Calculated properties

r2SCAN gives ScTi3S6 in No. 1 (remark: the magnetic order is undecided) a magnetization M of 0.00 μ_B/atom.
r2SCAN gives Os2TiAl in No. 225 a mass per unit volume of 13.42 g/cm3, an energy relative to competing phases of -10 meV/atom, an atomisation energy per atom of 6.79 eV atom⁻¹ and a total density of states (TDOS) at EF of 0.62 per eV per atom.
r²SCAN+rVV10 gives Tl2BaCr2O8 in No. 166 a bulk modulus B0 of 50 GPa.
r²SCAN+U predicts that BaThTi2O6 in P-1 has a magnetization M of 0.00 μ_B/atom.
Experiment gives Rb2MnCl4 (I4/mmm) a Néel temperature of 56.5 K (K2NiF4 type, susceptibility and spin-flop). r²SCAN+U fit to orders, Monte Carlo gives Rb2MnCl4 in No. 139 an antiferromagnetic ordering temperature T_N by total-energy mapping of 43 K.
r2SCAN predicts that LiMoO2 in No. 12 has a heat of formation of -2.08 eV atom⁻¹.
r2SCAN gives Y6PtAs2 in No. 189 a maximum local magnetic moment of 0.40 μB, a Js of 0.23 T, an absolute spin polarisation at the Fermi level of 56 % and an energy advantage of parallel spin alignment over the best alternative arrangement of 24.4 meV per magnetic atom.
r2SCAN predicts that KTcO(PO4) in No. 8 has a magnetization M of 0.00 μ_B/atom.
r2SCAN predicts that MgTiH4 in No. 123 has a maximum local magnetic moment of 0.82 μB, a Js of 0.00 T, an absolute spin polarisation at the Fermi level of 0.0 % and an energy advantage of parallel spin alignment over the best alternative arrangement of -111 meV per magnetic atom.
HSEsol predicts that LuHSe in P63/mmc has a computed VBM–CBM gap of 2.60 eV.
r2SCAN predicts that KAuO2 in Cmcm has a heat of formation of -0.91 eV atom⁻¹.
r²SCAN+rVV10 predicts that RbAu2Br7 in C2 has a heat of formation of -0.55 eV atom⁻¹.
r²SCAN+rVV10 predicts that ZrTaSe in P4/nmm has a magnetization M of 0.00 μ_B/atom.
PBE predicts that NaCrTe2 in No. 166 has a computed VBM–CBM gap of 0.38 eV.
HSE06 gives Ba2MgSb2 in Ibam a computed Eg (direct) of 1.17 eV.
HSE06 gives Cd2Ta2O7 in Fd-3m a magnetization M of 0.00 μ_B/atom.
PBE gives K2BaGeS4 in No. 36 a mass per unit volume of 3.02 g/cm3, an energy relative to competing phases of 29 meV/atom and an atomisation energy per atom of 3.68 eV atom⁻¹.
a study of an altermagnet's splitting in HSE06 (with r²SCAN+U's k-mesh correction) predicts that FeO(OH) in P21/c has a HSE06 mean altermagnetic band splitting of 0.067 eV.
As measured, ThAl2 (P6/mmm) has a volume of 23.13 Å³/atom (diffraction). r2SCAN gives ThAl2 in No. 227 a V/N of 21.6 Å³/atom.
In experiments on BaThO3 (Pm-3m), the volume is 17.98 Å³/atom (diffraction). r2SCAN predicts that BaThO3 in No. 74 has a V/N of 18.3 Å³/atom.
r²SCAN+rVV10 predicts that Na2Nb3Tc3Te6 in No. 144 has a mass per unit volume of 6.67 g/cm3, an energy relative to competing phases of -44 meV/atom and an atomisation energy per atom of 4.73 eV atom⁻¹.
r2SCAN gives NaSn4(PO4)3 in No. 161 a magnetization M of 0.00 μ_B/atom.
r2SCAN predicts that Mn3Fe in No. 123 has a maximum local magnetic moment of 3.78 μB, a Js of 1.10 T, an absolute spin polarisation at the Fermi level of 76 % and an energy advantage of parallel spin alignment over the best alternative arrangement of -156 meV per magnetic atom.
a learned potential, on a structure that the potential relaxed and DFT didn't gives Li2MgCr2O8 in No. 12 a MLIP-relaxed volume (no DFT relaxation) of 10.73 Å³/atom, a MLFF formation energy E_form of the MLFF-optimised structure without DFT re-optimisation of -2.099 eV atom⁻¹ and a ML-potential decomposition energy (negative if stable, structure relaxed by the potential and not by DFT) of 25 meV/atom.